Calculated properties

* ordered Sn$_{0.5}$Ge$_{0.25}$Si$_{0.25}$ (No. 115), uniaxial strain ∥ [001]: +3%, transverse dimensions constant: PBEsol (remark: doubtful) uniaxial normal stress (compression negative) 2.621 GPa
* rorisite (CaFCl), -3% biaxial strain parallel to (001): r2SCAN total energy per atom referenced to zero strain 8.263 meV/atom, average in-plane stress (tensile positive) -2.442 GPa
* CaGe2 (P-3m1): LDA formation enthalpy -0.5 eV/atom
* tetragonal BaO$_2$ (No. 139): HSE06@PBE calculated E$_g$^dir 3.953 eV
* HfWN (No. 156), at the lattice parameters of HfWC: PBEsol intrinsic resistivity at 300 K 25 uOhm cm
* Ti$_2$Ga (No. 194): PBEsol lattice parameter along the a axis 4.475 Å, cell length c 5.387 Å, D$_{calc}$ 5.883 g/cc, avg. NN distance r$_{NN}$ 2.620 Å, minimum first-shell distance around Ti 2.584 Å, largest Ti–ligand distance in the first coordination shell 2.913 Å [expt.: a = 4.51 Å (NiAs type)]
* rock-salt CaO (No. 225), at a pressure of 20 GPa: r2SCAN average volume per atom 12 A^3/atom [expt.: CaO (Fm-3m) at ambient pressure: volume = 13.95 Å³/atom (298 K, diffraction)]
* ZrPtGe (F-43m), -1% biaxial strain in the (111) plane: MACE-MPA-0 (machine-learned potential) average volume per atom 20 A^3/atom [expt.: unstrained ZrPtGe (Pnma): volume = 16.91 Å³/atom (295 K, diffraction)]
* 3C-GaP: PBE+D3(BJ) average volume per atom 21 A^3/atom [expt.: volume = 20.24 Å³/atom (diffraction)]
* rutile IrO$_2$, at a pressure of 4.5 GPa: PBEsol lattice parameter along the a axis 4.444 Å, cell length c 3.146 Å, D$_{calc}$ 11.99 g/cc, avg. NN distance r$_{NN}$ 1.942 Å, minimum first-shell distance around Ir 1.942 Å, largest Ir–ligand distance in the first coordination shell 1.979 Å [expt.: IrO2 (rutile, P42/mnm) at ambient pressure: a = 4.49, c = 3.14 Å; IrO2 (tetragonal, P42/mnm) at ambient pressure: density = 11.66 g/cm³]
* rutile SnO2 (P42/mnm), at 1.5 GPa: PBEsol electron effective mass m* 0.18 m0 [expt.: SnO2 (P42/mnm) at ambient pressure: electron mass = 0.3 m_e (density-of-states)]
* NaNbS$_2$ (No. 194), under uniaxial strain of -1% in the [0001] direction: optB88-vdW harmonic average of the effective mass of holes over crystal directions 0.640 m0
* LaAg$_3$B$_2$ (No. 191): r2SCAN calculated VBM–CBM gap 0.0 eV
* LiBaBi (No. 194): PET-OMAD-S (machine-learned potential) stiffness matrix element C44 23.14 GPa, Poisson's ratio (Hill) 0.196, longitudinal sound velocity v$_l$ (polycrystalline) 2.996 km/s, aggregate shear-wave velocity V$_S$ 1.842 km/s, Debye temperature (elastic) 190.1 K
* kotulskite (PdTe) (No. 194), under uniaxial strain of -1.2% in the [0001] direction: PBEsol average lateral strain 0.386 %
* SiSe2 (P41212): PBEsol B$_0$ 22 GPa
* CsCl-type IrAl, -1.5% (001) biaxial strain, out-of-plane dimension fixed: optB86b-vdW ρ$_{0λ}$ along c 18.95 10⁻¹⁶ Ω m², total energy per atom referenced to zero strain 11.10 meV/atom, average in-plane stress (tensile positive) -8.644 GPa
* W$_2$CSi (No. 187): r2SCAN intrinsic resistivity at 300 K 20 uOhm cm
* L12 Ag$_3$Au, at the lattice parameters of Ag$_3$In: PBEsol intrinsic resistivity at 300 K 3 uOhm cm
* LiBGeS4 (I-4): PBEsol electron effective mass m* 1.04 m0
* V$_2$C (No. 164): r2SCAN+rVV10 electronic DOS in a window of about ±0.2 eV centered on the Fermi energy 0.395 states/eV per atom
* InAl2N3 (P3m1): LDA calculated VBM–CBM gap 1.3 eV
* MoAlB MAB phase: PET-OMAD-S (machine-learned potential) G$_{VRH}$ 141.4 GPa, Hill-averaged Young's modulus 343.3 GPa, Poisson's ratio (Hill) 0.214, longitudinal sound velocity v$_l$ (polycrystalline) 7.758 km/s, aggregate shear-wave velocity V$_S$ 4.679 km/s, Debye temperature (elastic) 683.1 K [expt.: shear modulus = 151.2 GPa (layered orthorhombic MoAlB, ceramic, 300 K, resonant ultrasound spectroscopy), Young's modulus = 372.9 GPa (layered orthorhombic MoAlB, ceramic, 300 K, resonant ultrasound spectroscopy), Debye temperature = 675.7 K (layered orthorhombic MoAlB, ceramic, calorimetric, relaxation calorimetry)]
* fluorite-type GeO$_2$: PBEsol calculated VBM–CBM gap 0.0 eV [expt.: GeO2 (rutile, P42/mnm): band gap = 4.68 eV (10 K, optical absorption)]